Crystal; Symmetry; Case; Theory; Remark; Calculated band gap [eV]; lab value
AlGa₄In₃P₈; Pm, no. 6; -; PBE+D3; -; 0.97; -
Sn5Ge5Si6; Cm; +0.75% biaxial strain in the (001) plane; PBEsol; -; 0.00; -
Ir₃NiPtSi₅; P4mm, no. 99; -; PBEsol; -; 0.00; -
klockmannite CuSe; P63/mmc; +2.4% uniaxial strain along [0001]; MS2; -; 0.00; -
AlBN2; P-3m1; -; PBE0@PBE; -; 4.27; -
cubic perovskite KNbO₃; -; -; HSE06@PBE; -; 3.35; -
BaCaO₆Zr₂; I4̄2m, no. 121; on the lattice of BaSrZr2O6; PBEsol; -; 3.64; -
GeN₈Si₄Sn; Pm, no. 6; -1.5% uniaxial strain along [001]; HSE06@PBE; -; 4.22; -
ZrTiO4; Cmmm; -; HSE06; -; 3.70; ZrTiO4 (alloy, Pbcn): band gap = 3.65 eV (diffuse reflectance at room temperature)
cubic perovskite BaO₃Ru; Pm3̄m, no. 221; at 4 GPa; PBEsol; -; 0.00; -
GeP₈Si₅; Pm, no. 6; -3% biaxial strain in the (010) plane; r2SCAN; -; 0.00; -
BaPbZr2O6; P4/mmm; -; GW (G0W0@PBE); -; 3.92; -
AsIn₃P₂; P3m1, no. 156; -; GW (G0W0@PBEsol); -; 0.64; -
CaSi2; P4132; -; HSE06+D3(BJ); -; 0.00; CaSi2 (3-layer polytype, R-3m): band gap = 0 eV (metallic, no gap)
AlAs₄Ga₃; Amm2, no. 38; at 4 GPa; GW (G0W0@PBE); -; 1.56; Ga0.75Al0.25As (alloy, F-43m): band gap = 1.81 eV (film, 300 K, direct, reflectivity)
F₃PY₂; Cmmm, no. 65; at 2 GPa; HSE06@PBE; -; 1.84; -
InGa2Al3N6; Cm; +6.75% shear strain between [010] and [100]; HSE06@PBE; -; 3.09; -
CHfN₂Zr₂; I4mm, no. 107; +0.8% biaxial strain in the (001) plane; PBE; -; 0.00; -
NiPdPtRu₃; Pmm2, no. 25; on the lattice of Fe3PtPdNi; PBEsol; -; 0.00; -
cubic TeZn; -; -; PBE+D3(BJ); -; 1.31; band gap = 2.3 eV (zincblende)
CFHgKO₃; P6̄m2, no. 187; -; LDA; doubtful: the gap is so narrow that the bands may be crossed or inverted; 0.14; -
Ti; Im3̄m, no. 229; -; optB86b-vdW; -; 0.00; band gap = 0 eV (β (bcc), metallic, no gap)
AlGeOSc; R3̄m, no. 166; -; HSE06; -; 0.00; -
C; Fd-3m; -; PBE0; -; 5.99; band gap = 5.5 eV (diamond)
AlAsGa₂InP₃; Ima2, no. 46; -; rSCAN; -; 1.49; -
HgPbSe₂; -; isolated sheet, -0.75% biaxial strain in its plane; LDA; -; 0.42; -
Hf2GeSiO8; I-4m2; +1.5% shear strain between [110] and [001]; HSE06@PBE; -; 6.80; -
BrCa₂I₃; P3m1, no. 156; on the lattice of Pb2BrI3; HSE06@PBE; -; 4.99; -
Rb2PbCdBr6; P4/mmm; -; AM05; -; 0.68; -
MoS₂Se₂V; P6̄m2, no. 187; +2.4% biaxial strain in the (0001) plane; r²SCAN+rVV10; doubtful: so small a gap may close between the k-points; 0.03; -
Cu2InAlSe4; P-3m1; -; r²SCANh; -; 1.57; -
BGeLiO₄; I4̄, no. 82; -1.2% biaxial strain in the (001) plane; HSE06@PBE; -; 6.70; -